Calculated properties

## Hf4CB (I41md)
SevenNet-0 (machine-learned potential) results
remark: without LO-TO splitting
highest optical phonon frequency at Γ: 563 cm-1

## monoclinic C₁₂H₂₄MnN₆O₂S₄ (P2₁/c), P = 4 GPa
r2SCAN+D3(BJ) results
remark: without LO-TO splitting
highest optical phonon frequency at Γ: 3488 cm-1

## rhombohedral Mg₂InSbO₆ (R3)
SevenNet-0+D3(BJ) (machine-learned potential) results
remark: without LO-TO splitting
highest optical phonon frequency at Γ: 681 cm-1

## tetragonal Mg₂NaAlSe₄ (I-42m)
DFT (PBEsol) results
remark: without LO-TO splitting
highest optical phonon frequency at Γ: 359 cm-1

## tetragonal carbon dioxide (P4₂/mnm)
HSE06+D3 results
remark: without LO-TO splitting
highest optical phonon frequency at Γ: 2431 cm-1
experimental value: CO2 (alpha-CO2 (cubic), Pa-3): highest zone-centre phonon = 2344 cm⁻¹ (film, 65 K, infrared transmission spectroscopy)

## cubic Ti₇Co (Im-3m)
PET-OMat-S (machine-learned potential) results
remark: without LO-TO splitting
highest optical phonon frequency at Γ: 245 cm-1

## YRu (R-3m)
DFT (PBEsol) results
remark: without LO-TO splitting
highest optical phonon frequency at Γ: 188 cm-1

## Au2Bi3 (P63/mmc)
HSE06 hybrid DFT results
remark: without LO-TO splitting
highest optical phonon frequency at Γ: 117 cm-1

## C14H12N2S4 (P-1), at 4 GPa
MACE-MPA-0+D3(BJ) (machine-learned potential) results
remark: without LO-TO splitting
highest optical phonon frequency at Γ: 3158 cm-1

## Ba3LaZn4 (P4/mmm)
PET-OMat-S (machine-learned potential) results
remark: without LO-TO splitting
highest optical phonon frequency at Γ: 101 cm-1

## hexagonal Sc₃RhPd₂Ga₃ (P-62m)
PET-OMAD-S (machine-learned potential) results
remark: without LO-TO splitting
highest optical phonon frequency at Γ: 251 cm-1

## trigonal PdAuAl₂ (P-3m1)
DFT (PBEsol) results
remark: without LO-TO splitting
highest optical phonon frequency at Γ: 257 cm-1